| formula | symmetry | case | method | remark | highest phonon wavenumber at q = 0 (without LO–TO splitting) [1/cm] | expt. |
|---|---|---|---|---|---|---|
| rock-salt ScP | Fm-3m | at 8 GPa | DFT (PBEsol) | without LO-TO splitting | 366 | - |
| orthorhombic ZnGeN2 | Pna21 | - | DFT (PBEsol) | without LO-TO splitting | 762 | highest zone-centre phonon 785.9 cm⁻¹ (single crystal, polarized micro-Raman) |